Computed values

Experiment gives Cu3N (cubic anti-ReO3, Pm-3m) a highest zone-centre phonon of 629.1 cm⁻¹ (film, FTIR reflectivity and transmissivity). According to DFT (PBE), anti-ReO3 tricopper nitride (remark: without LO-TO splitting) has a highest Γ-point phonon frequency of 626 1/cm.